Formula	Symmetry	System	Functional	Result	experiment
Ga<sub>2</sub>ZnSc<sub>3</sub>	P-3m1, #164	(12-34) slab	r2SCAN	work function Φ 3.59 eV	-
Ti<sub>2</sub>ScN<sub>2</sub>	C2/m, #12	-	r2SCAN	density 4.61 g/cm^3; energy relative to the most stable decomposition products 38 meV atom⁻¹; atomisation energy per atom 6.30 eV per atom; total DOS at the Fermi energy 0.38 per eV per atom	-
γ-WFe<sub>2</sub>O<sub>6</sub>	-	-	r²SCAN+U	total magnetic moment per atom 0.00 Bohr magnetons per atom	-
Rb3Hg4Bi2	C2/m	(20-1) surface	r²SCAN+rVV10	work function Φ 3.03 eV	-
NiPr<sub>2</sub>	Pnma, #62	spin-unpolarized	r2SCAN	density 7.19 g/cm^3; total DOS at the Fermi energy 0.998 per eV per atom	-
MnIr3	Pm-3m	-	r2SCAN	bulk modulus B<sub>0</sub> 287 GPa	-
BaS4O13	C2/c	-	r2SCAN	ΔH<sub>f</sub> -1.61 eV per atom	-
Zr<sub>3</sub>HfC<sub>2</sub>	R-3m, #166	-	r2SCAN	bulk modulus B<sub>0</sub> 130 GPa	-
VCs<sub>2</sub>F<sub>5</sub>	Pnma, #62	-	r²SCANh	calculated energy gap 2.68 eV	-
NiBiO<sub>3</sub>	P2<sub>1</sub>/c, #14	-	PBEsol+DMFT at 600 K	smaller of the magnetic-ion shares of the valence and conduction band edge states in DMFT, taken as 0 when no gap exists or a wide band sets it 7 %	-
AlTiNi<sub>2</sub>	Fm-3m, #225	(3 3 1) slab, spin-unpolarized	r2SCAN	work function Φ 3.94 eV	-
Sr3SbN	P63/mmc	-	HSE06	calculated energy gap 1.45 eV	Sr3SbN (Pm-3m): optical gap 1.15 eV (at an unstated temperature, by diffuse reflectance, on a powder)
MnNi<sub>3</sub>Mg<sub>3</sub>O<sub>8</sub>	R-3m, #166	-	derived from the RPA on the spins' coupling (on r²SCAN+U's orbitals)	abs(ΔE<sub>RPA</sub>) between FM and the lowest-lying non-FM ordering 13 meV per magnetic atom	-
MgB3O3(OH)5·5H2O	P-1	-	r²SCAN+rVV10	bulk modulus B<sub>0</sub> 45 GPa	-
Li2ZnSiTe4	I-42m	-	r²SCAN+rVV10	calculated energy gap 1.34 eV	-
Mg<sub>2</sub>SrO<sub>3</sub>	Cmc2<sub>1</sub>, #36	-	r2SCAN	density 3.57 g/cm^3; atomisation energy per atom 5.14 eV per atom	-
V3Zn	Cmmm	-	r2SCAN	volume per atom 13.4 A^3/atom	-
Hg<sub>2</sub>Ag<sub>7</sub>Mg<sub>3</sub>	C2/m, #12	-	r2SCAN	density 9.34 g/cm^3; energy relative to the most stable decomposition products 11 meV atom⁻¹; atomisation energy per atom 2.30 eV per atom; total DOS at the Fermi energy 0.26 per eV per atom	-
LaPd5	P6/mmm	-	r2SCAN	density 10.08 g/cm^3; energy relative to the most stable decomposition products -36 meV atom⁻¹; atomisation energy per atom 4.67 eV per atom; total DOS at the Fermi energy 0.99 per eV per atom	-
Sn<sub>3</sub>S<sub>4</sub>	C2/m, #12	-	r²SCAN+rVV10	volume per atom 24.2 A^3/atom	-
InSiS<sub>3</sub>	P-31m, #162	-	TASK	excess of the minimum direct energy gap over E<sub>g</sub> (DFT, TASK functional) 0.42 eV	-
Bi2SbTe3	P-3m1	-	r²SCAN+rVV10	density 7.44 g/cm^3; energy relative to the most stable decomposition products 8 meV atom⁻¹; atomisation energy per atom 2.76 eV per atom; total DOS at the Fermi energy 0.02 per eV per atom	-
SrS<sub>3</sub>	Aea2, #41	-	the RPA on formation and cohesion (on r²SCAN's orbitals)	cohesive energy in the random-phase approximation 3.65 eV per atom; formation energy in the random phase approximation -1.22 eV per atom	-
Ni<sub>4</sub>CaB	P6/mmm, #191	-	PBEsol	ΔH<sub>f</sub> -0.32 eV per atom	-
Ca3N2	R-3c	-	HSE06	calculated energy gap 1.74 eV	Ca3N2 (α, anti-bixbyite, Ia-3): band gap 1.55 eV
PuBr<sub>2</sub>Cl<sub>2</sub>	Cmmm, #65	-	HSE06	calculated lowest direct bandgap 2.38 eV; calculated band gap in the presence of spin-orbit coupling 2.05 eV	-
ThHo<sub>2</sub>	R-3m, #166	(0001) slab	r2SCAN	work function Φ 3.61 eV	-
GdTe<sub>2</sub>	P4/nmm, #129	-	r2SCAN	bulk modulus B<sub>0</sub> 61 GPa	-
GaCu<sub>2</sub>S<sub>3</sub>	Cc, #9	-	the RPA on formation and cohesion (on r²SCAN's orbitals)	cohesive energy in the random-phase approximation 3.47 eV per atom; formation energy in the random phase approximation -0.56 eV per atom	-
Sc4P3Te	R-3m	-	r2SCAN	calculated energy gap 0.00 eV	-
Fe<sub>2</sub>P<sub>2</sub>O<sub>7</sub>	P2<sub>1</sub>/c, #14	-	HSE06	largest atomic magnetic moment 3.41 Bohr magnetons; J<sub>s</sub> 0.00 T; energy gain of the FM state over the most stable alternative spin configuration -3 meV per magnetic atom	-
BaCuScS3	Cmcm	-	r2SCAN	modulus of rigidity 39 GPa; modulus of elasticity 98 GPa	-